Simulation summary

Compound & Symmetry & Case & experiment & Method & Remark & Result \\
\hline
CsRbTl2BrCl5 & Imm2, orthorhombic & - & - & DFT (r2SCAN) & - & theoretical band gap 0.9 eV \\
MnFeGe2 & P2_1, monoclinic & - & - & DFT (PBE) & doubtful: it includes the strain energy of another functional's geometry & formation energy -0.1 eV per atom \\
ZrSnS2Se2 & Pm, monoclinic & nanosheet, 2 ML & - & PBE+D3(BJ) & - & average nearest-neighbor distance 2.590 angstrom; vertical distance between the top and bottom atoms 9.201 angstrom; average interlayer spacing 5.971 angstrom \\
Mg2GeSiN4 & P2_1, monoclinic & O replacing N (site 4 of 4), site fraction 1/16 & - & DFT (PBEsol) & - & substitution energy E_sub -0.4 eV \\
NaLiY2Se4 & C2/m & - & - & DFT (PBEsol) & - & volume 24 Å^3/atom \\
rhombohedral Bi2Te3 & - & nanosheet, 1 monolayer & Bi2Te3 (R-3m): ionisation energy 5.3 eV (photoemission threshold) & PBE+D3(BJ) & - & ionization potential (IP) 5.4 eV \\
K2MnTe2 & Ibam & - & - & LDA+U & - & maximum spin magnetic moment on a single atom 4.436 Bohr magnetons \\
(11-20) ordered Hg0.5Zn0.5S surface & R3m, rhombohedral & 7.9 Å thick film & - & MACE-MPA-0 (machine-learned potential) & - & surface energy 0.2 J/m^2 \\
CaAl2Si2 & P-3m1, trigonal & Ga replacing Si, 25% Ga substitution & - & AM05 & - & D(E) averaged from about 0.4 eV below to about 0.4 eV above E_F 0.226 states/eV per atom \\
W2MoPtTe8 & Pm, monoclinic & - & - & r2SCAN+D3(BJ) & doubtful: the cell and its end members may not have kept one structure & enthalpy of mixing ΔH_mix from the P21/m end members WMoTe4 and WPtTe4 55.00 meV atom⁻¹ \\
K2NbSbO6 & Fm-3m, cubic & Sn replacing Nb, site fraction 1/4 & - & PET-OMAD-S (machine-learned potential) & - & substitution energy E_sub 5.6 eV \\
ZnGeN2 & R-3m & neutral O interstitial, 28-atom cell & undoped ZnGeN2 (Pna21): band gap 3.42 eV (powder) & DFT (PBE) & - & theoretical width of the largest electronic gap close to E_F 1.674 eV; theoretical energy gap between occupied and unoccupied states 1.674 eV \\